Calculated properties

[GW (G₀W₀@PBE)] NaCl-type BaS: computed smallest direct gap = 3.655 eV; vs experiment: smallest direct gap 3.94 eV (NaCl structure, 2 K, at X)
[GW (G₀W₀@PBE)] HfZrO4 [P-4m2], -1% biaxial strain in the (001) plane: computed smallest direct gap = 6.093 eV
[PBE] Sc2GaAl2As5 [Imm2]: computed smallest direct gap = 1.051 eV
[GLLB-SC] In2SeS, sheet, -1.2% biaxial strain in its plane: computed smallest direct gap = 3.280 eV
[PBE0@PBE] Rb2BrCl [P4/mmm]: computed smallest direct gap = 6.447 eV
[PBE+D3(BJ)] Sn2S3Se [P3m1]: computed smallest direct gap = 1.053 eV
[r2SCAN+rVV10] C [Fd-3m]: computed smallest direct gap = 5.844 eV; vs experiment: smallest direct gap 7.3 eV (diamond, Γ25'v to Γ15c)
[HSE06@PBE] AgSO3 [P21/m]: computed smallest direct gap = 2.833 eV
[HSEsol] HfZrSi2O8 [Pmmm], on the lattice of HfZrGe2O8: computed smallest direct gap = 3.014 eV
[HSE06@PBE] HfZrS2Se2 [Pm], ε_[010] = +1.6%, uniaxial: computed smallest direct gap = 1.473 eV
[HSE06] BiSb3STe5 [R3m]: computed smallest direct gap = 0.412 eV
[LDA] HfSe2, sheet: computed smallest direct gap = 1.362 eV
[LDA] orthorhombic SiS2 [Ibam]: computed smallest direct gap = 2.798 eV
[PBE0] GaHF2 [P4/mmm], lattice parameters set to ScHF2 values: computed smallest direct gap = 2.137 eV
[r²SCAN] InSe, atomically thin sheet, uniaxial ΔL/L_0 = +0.8% along the in-plane direction orthogonal to a shortest lattice vector: computed smallest direct gap = 1.764 eV
[rev-vdW-DF2] ZrSSe [P3m1], lattice parameters set to SnSSe values: computed smallest direct gap = 1.116 eV
[PBE0@PBE] InAlSe2 [Cm]: computed smallest direct gap = 2.478 eV
[HSEsol] HfGeO4 [P2_1/c]: computed smallest direct gap = 4.003 eV
[HSE06@PBE] MoS2, atomically thin sheet, biaxial strain ε_∥ = -1.6%: computed smallest direct gap = 2.573 eV
[HSE06+D3(BJ)] MgSnO3 [R32]: computed smallest direct gap = 4.074 eV
[PBEsol] In3GaSe3S, atomically thin sheet, biaxial strain ε_∥ = -0.75%: computed smallest direct gap = 1.607 eV
[HSE03] NaCuH2S2 [Pccm], (010) plane strained biaxially by +1%, remaining dimensions unchanged: computed smallest direct gap = 2.788 eV
[GW (G₀W₀@PBE)] ScNbP2Br2 [Pm]: computed smallest direct gap = 1.362 eV
[HSE06] beta-SiC: computed smallest direct gap = 5.835 eV; vs experiment: smallest direct gap 6.0 eV (3C, 298 K)
[PBEsol] hexagonal LaBr3: computed smallest direct gap = 3.221 eV; vs experiment: band gap 5.9 eV
[PBE0] CaSrTi2O6 [P4/mmm]: computed smallest direct gap = 4.244 eV
[TPSS] LaYAl2O6 [P4/mmm], lattice parameters set to LaYSc2O6 values: computed smallest direct gap = 3.323 eV
[LDA] In2GaAlO6 [P-6m2], +1% equibiaxial strain in (11-20): computed smallest direct gap = 2.090 eV
[LDA] CdPtH6 [R-3], at 6 GPa: computed smallest direct gap = 1.954 eV
[PBE] GeTiO4 [Pmmm]: computed smallest direct gap = 1.365 eV
[HSE06] SnSi3O8 [C2/m], P = 6 GPa: computed smallest direct gap = 5.607 eV
[HSE03] Mg3Zn5O8 [P3m1], P3m1 chemical order, 12% hetero-pairs: computed smallest direct gap = 2.620 eV